antiperovskite Ti3TlC | DFT-PBEsol (remark: without LO-TO splitting) | highest zone-center phonon frequency 657 cm⁻¹
wurtzite SiGe in P63mc | PW91 (remark: without LO-TO splitting) | highest zone-center phonon frequency 397 cm⁻¹ [experiment: Si0.5Ge0.5 (diamond-type random alloy, Fd-3m): highest zone-centre phonon = 490 cm⁻¹ (film, 300 K, Raman scattering)]
ordered In0.5Ga0.5Sb in R-3m | PET-MAD-S 1.6 (machine-learned potential) (remark: without LO-TO splitting) | highest zone-center phonon frequency 117 cm⁻¹
CdSc2O4 in Fd-3m | SevenNet-0 (machine-learned potential) (remark: without LO-TO splitting) | highest zone-center phonon frequency 618 cm⁻¹
WSSe, 2D sheet | WC (remark: without LO-TO splitting) | highest zone-center phonon frequency 417 cm⁻¹
KNaTa2Se6 in P4/mmm | SevenNet-l3i5 (machine-learned potential) (remark: without LO-TO splitting) | highest zone-center phonon frequency 233 cm⁻¹
ordered Si0.5Sn0.5 in R-3m | PBE+D3 (remark: without LO-TO splitting) | highest zone-center phonon frequency 441 cm⁻¹
PtNiAu2 in P2/m | MACE-MPA-0 (machine-learned potential) (remark: without LO-TO splitting) | highest zone-center phonon frequency 188 cm⁻¹
InAl2AsSb2 in P3m1 | DFT-PBE (remark: without LO-TO splitting) | highest zone-center phonon frequency 316 cm⁻¹
HfTa2C3 in C2/m | PET-OMat-S (machine-learned potential) (remark: without LO-TO splitting) | highest zone-center phonon frequency 692 cm⁻¹
LaHg2 in P6/mmm, (0001) biaxial strain, ε = -2% | DFT-PBEsol (remark: without LO-TO splitting) | highest zone-center phonon frequency 131 cm⁻¹
Cd3PbS3Se in P3m1 | PET-MAD-S 1.6 (machine-learned potential) (remark: without LO-TO splitting) | highest zone-center phonon frequency 291 cm⁻¹
CdSnO3 in R32 | DFT-PBEsol (remark: without LO-TO splitting) | highest zone-center phonon frequency 614 cm⁻¹
TiMoN2 in P63/mmc, -3% biaxial strain in the (0001) plane | DFT (r2SCAN) (remark: without LO-TO splitting) | highest zone-center phonon frequency 625 cm⁻¹
WNi in P4/mmm | PET-OMat-S (machine-learned potential) (remark: without LO-TO splitting) | highest zone-center phonon frequency 218 cm⁻¹
hexagonal ZnTe in P63mc | DFT (LDA) (remark: without LO-TO splitting) | highest zone-center phonon frequency 191 cm⁻¹ [experiment: ZnTe (zinc blende, F-43m): highest zone-centre phonon = 177 cm⁻¹ (single crystal, 300 K, off-resonance Raman)]